First-principles data

We ran GGA-PBEsol on Al4InP5 (No. 160) (-2% uniaxial strain along [0001]) and found that its electron band mass is 0.34 m₀.
When SC16 gallium(III) arsenide (at 4 GPa) is calculated with PET-OMat-S (machine-learned potential), the minimum optical phonon frequency ω_min at the Γ point (imaginary modes negative) is 61.66 cm-1.
We ran HSE on a 2D sheet of SnSb2Te4 (+2.4% biaxial strain in its plane) and found that its electron affinity χ is 4.64 eV.
We ran r²SCAN on tungsten triselenide (No. 113) and found that its calculated band gap is 0.00 eV.
We ran LDA on Al2CuNi (No. 123) and found that its elastic stiffness coefficient c13 is 144.2 GPa, its elastic stiffness coefficient c33 is 196.7 GPa, its elastic stiffness coefficient c44 is 124.1 GPa, its polycrystalline Poisson's ratio ν (Hill average) is 0.307, its polycrystalline P-wave velocity is 6.515 km/s and its transverse acoustic velocity v_T in polycrystalline form is 3.438 km/s.
When Al2AsSb (No. 160) is calculated with PBEsol+D3(BJ) (remark: doubtful: it includes the strain energy of another functional's geometry), the formation energy is -0.14 eV atom⁻¹.
We ran GGA-PBE on a 2D sheet of HfSeTe (+4.8% biaxial strain in its plane) (remark: doubtful) and found that its valence band maximum below the vacuum level is 5.15 eV.
When SnCSi2O8 (No. 5) is calculated with HSE06@PBE, the calculated direct band gap is 4.757 eV.
When C3Si5 (No. 38) is calculated with GGA-PBE (remark: doubtful: it includes the strain energy of another functional's geometry), the formation energy is 0.51 eV atom⁻¹.
We ran HSE06@PBE on γ-GaSe (R3m) and found that its calculated direct band gap is 1.399 eV. In experiments on GaSe (R3m), the band gap is 2.1 eV (Photoluminescence).
When TiSc2SiO7 (No. 8) (+0.5% uniaxial strain along [100]) is calculated with GGA-PBEsol, the maximum distance from Si to its first-shell neighbors is 1.668 angstrom and the ⟨ε_⊥⟩ is -0.189 %.
We ran GGA-PBEsol on a 2D sheet of Zr2HfS6 (+1.5% uniaxial strain in its plane, at right angles to a shortest lattice vector) and found that its electron affinity χ is 5.29 eV.
When Sn (R-3) is calculated with PET-MAD-S 1.6 (machine-learned potential), the volume per atom is 31.6 Å³/atom. Experimentally, Sn (I41/amd) has a volume of 27.05 Å³/atom (diffraction).
When a 2D sheet of tungsten telluride (+1.6% uniaxial strain in its plane, at right angles to a shortest lattice vector, other dimensions held) is calculated with HSE06@PBE, the calculated band gap is 1.55 eV.
We ran LDA on GeCdZn4O6 (No. 8) (remark: doubtful: it includes the strain energy of another functional's geometry) and found that its formation energy is -1.38 eV atom⁻¹.
When Ti2ZrBaO7 (No. 74) is calculated with rigid-ion Morse (force field), the volume per atom is 12.6 Å³/atom.
When SiSn (Fm-3m) is calculated with LDA, the structural energy difference relative to the Pmma form is -60.82 meV per atom.
We ran LDA on W3ZrC4 (No. 166) and found that its calculated band gap is 0.00 eV.
We ran GGA-PBE on SnS (Pnma) (remark: doubtful: the k-points may have missed a band edge, or a crossing of bands) and found that its calculated band gap is 0.65 eV. As measured, it has a band gap of 1.1 eV.
When SnGe3S4 (No. 12) (-3% biaxial strain in the (001) plane) is calculated with r²SCAN, the unit-cell parameter a is 12.49 angstrom, the b lattice parameter is 3.768 angstrom, the c-axis lattice parameter is 7.077 angstrom, the crystal density is 4.735 g/cm^3, the mean nearest-neighbour distance is 2.577 angstrom and the shortest center-to-vertex distance in the Ge coordination polyhedron is 2.488 angstrom.
When NiZn2O3 (No. 164) is calculated with HSEsol, the net magnetization is 0.00 Bohr magnetons per atom.
We ran vdW-DF-C09 on WMo3S8 (Imm2) (-1% biaxial strain in the (010) plane) and found that its m_h* (harmonic average over directions) is 0.737 m₀.
When lead titanium oxide (No. 160) (+1% uniaxial strain along [0001]) is calculated with GGA-PBEsol, the unit-cell parameter a is 5.552 angstrom, the c-axis lattice parameter is 6.966 angstrom, the crystal density is 8.119 g/cm^3, the mean nearest-neighbour distance is 1.992 angstrom, the shortest center-to-vertex distance in the O coordination polyhedron is 1.865 angstrom and the maximum distance from O to its first-shell neighbors is 2.116 angstrom. In the lab, unstrained PbTiO3 (P4mm) shows a density of 7.9 g/cm³ (single crystal).
When ZrRb4Se4 (No. 215) (-2% biaxial strain in the (110) plane) is calculated with GGA-PBEsol (remark: doubtful), the electron band mass is 1.02 m₀.